Si2 Ti1 Zr1 (Pmc21, no. 26) was studied in PET-OMat-S (machine-learned potential) (remark: without LO-TO splitting), where its highest zone-center phonon frequency equals 416 cm-1. Within DFT-r2SCAN, P substituting for C in TaNbCN (P-6) (16.7% P) is found to have a lattice constant a of 5.343 Å, a lattice constant c of 5.933 Å, a mean distance from the doped site to its 5 nearest neighbours of 2.374 Å and a change in volume per atom of 3.584 %. Within GFN1-xTB (tight binding), C1 Ge5 Si6 (P3m1, no. 156) is found to have a density of states within about 0.4 eV of the Fermi level of 0.094 states/eV per atom. A C-on-N substitution (next to 3 Al) in Al3 N8 V3 (R3, no. 146) (C doping level: 12.5%) was studied in PBEsol+U, where its net spin moment of the cell equals 1 μB and its largest spin moment on one atom equals 0.294 μB. zirconium silicate (Cmmm, no. 65) was studied in SevenNet-l3i5 (machine-learned potential), where its shear modulus (Hill average) equals 120.2 GPa and its Young's modulus (Hill average) equals 310.2 GPa. Experiment gives ZrSiO4 (phase not stated) a shear modulus of 109 GPa (isotropic average). Experiment gives ZrSiO4 (zircon, I41/amd) a Young's modulus of 210 GPa (ceramic, sintered, 5-15% porosity). B2 Fe1 Ti1 (Pmn21, no. 31) was studied in WC (remark: not the ground state), where its net magnetic moment equals 0.3 μB/atom. Within HSE06@PBE, a sheet of InSbSTe2 (R3m) (1 layer) (remark: doubtful) is found to have an ionization energy of 5.6 eV. The (100) surface of TlSe-type TlInS2 (I4/mcm) (15.5 Å film) was studied in r2SCAN+rVV10, where its calculated band gap equals 1.3 eV. Measurements on bulk TlInS2 (layered, C2/c) find a band gap of 2.28 eV (fundamental absorption edge). A neutral Br-site vacancy in FeOCl-type zirconium nitride bromide (24-atom simulation cell) was studied in DFT (LDA) (remark: doubtful), where its net spin moment of the cell equals 0.000 μB and its largest spin moment on one atom equals 0.000 μB. Within PET-OMat-S (machine-learned potential), B1 Ga1 In1 P3 (P3m1, no. 156) is found to have an elastic constant C44 of 28.61 GPa, a Poisson's ratio (Hill average) of 0.298, a Vickers hardness (empirical estimate) of 5.662 GPa, a longitudinal speed of sound in a polycrystal of 5.621 km/s, a transverse speed of sound in a polycrystal of 3.017 km/s and an elastic Debye temperature of 373.5 K. The (1 0 0) facet of Co1 Ni2 Si6 (Immm, no. 71) (5.7 Å thick film) was studied in SevenNet-0 (machine-learned potential), where its surface energy equals 1.0 J/m2. In3 N4 Sc1 (Pm-3m, no. 221) was studied in DFT-PBEsol, where its lattice constant a equals 4.604 Å. Within DFT-PBEsol, the (1 0 0) facet of Ag3 Sb1 (Pmmn, no. 59) (12.0 Å thick film) is found to have a work function of 4.5 eV. The (100) surface of beta-Ga2O3 (C2/m) (11.9 Å film) was studied in PBE0@PBE, where its electron affinity equals 4.0 eV. As measured, it has an electron affinity of 4 eV (single crystal, (100) face, photoemission spectroscopy). Within DFT-PBE, the (110) surface of LiCuH2 (I-42d) (4.5 Å film) is found to have a distance between the film's outermost nuclei of 3.536 Å and a shortest distance between two atoms of 1.594 Å. Within PBE+D3, a 2D sheet of Janus SnSSe (2L) is found to have a mean electron effective mass of 0.34 m_e. Within DFT-PBEsol, the (1 0 0) facet of Ge2 Ni1 Pt1 (Pmn21, no. 31) (5.3 Å thick film) is found to have a work function of 4.5 eV. Ge2 Sb2 Se5 (P-3m1, no. 164) was studied in rev-vdW-DF2, where its formation energy equals -0.3 eV/atom. Within DFT-PBE, a Nb-on-W substitution (site 2 of 3) in Mo1 Si4 W1 (P2, no. 3) (1 of 6 replaced) is found to have a lattice constant a of 4.632 Å, a lattice constant b of 6.604 Å, a lattice constant c of 8.038 Å, a mean distance from the doped site to its 10 nearest neighbours of 2.649 Å and a change in volume per atom of 0.610 %. The (001) surface of Cu (Fm-3m) (5.4 Å film) was studied in PET-OMat-S (machine-learned potential), where its surface energy equals 1.6 J/m2. In the lab, Cu (fcc, Fm-3m) shows a mean surface energy of 1.7 J/m². Within DFT-PBE, the (11-20) facet of Fe1 Mn1 Ni1 (P3m1, no. 156) (6.1 Å thick film) (remark: doubtful: it includes the strain energy of another functional's geometry) is found to have a surface energy of 2.9 J/m2. Zr substituting for Ta in Ta3Sn (Pm-3n) (1 in 24) was studied in MACE-MPA-0 (machine-learned potential), where its substitution energy equals -0.3 eV. Within DFT-PBE, the (010) surface of W2Mo (Cmmm) (9.5 Å film) (remark: doubtful) is found to have a density of states within about 0.2 eV of the Fermi level of 1.003 states/eV per atom. Within DFT-PBE, the (0 0 1) facet of β-cesium chloride (3.5 Å thick film) is found to have a surface energy of 0.1 J/m2. The (11-20) facet of strontium disilicide (P-3m1, no. 164) (7.9 Å thick film) was studied in DFT-PBEsol, where its work function equals 3.5 eV. F2 Na1 Tl1 (R-3m, no. 166) was studied in DFT (LDA), where its formation energy equals -2.4 eV/atom. The (0001) facet of Ga1 In1 O3 (R-3, no. 148) (14.1 Å thick film) was studied in SevenNet-l3i5 (machine-learned potential), where its surface energy equals 1.0 J/m2. Within MACE-MPA-0 (machine-learned potential), Ge substituting for P (next to 4 Si) in CuSi2P3 (P3m1) (1 in 12) is found to have a substitution energy of -0.3 eV. Ge2 S1 Se1 (P21/m, no. 11) was studied in DFT (LDA), where its calculated band gap equals 1.0 eV. In the lab, Ge2 S1 Se1 (alloy, Pnma) shows a band gap of 1.28 eV (optical absorption). The (11-20) facet of Ge1 Si1 (R3m, no. 160) (H-terminated 13.9 Å slab) was studied in DFT-PBE, where its distance between the film's outermost nuclei other than H equals 11.92 Å and its shortest distance between two atoms other than H equals 2.363 Å. Within PBE+D3(BJ), the (10-10) facet of wurtzite cadmium sulphide (P63mc, no. 186) (14.6 Å thick film) is found to have an electron affinity of 4.6 eV. Experiment gives CdS (P63mc) an electron affinity of 4.6 eV. Within DFT-PBE, LaBiS3 (P3m1) is found to have a volume of 27 Å³/atom.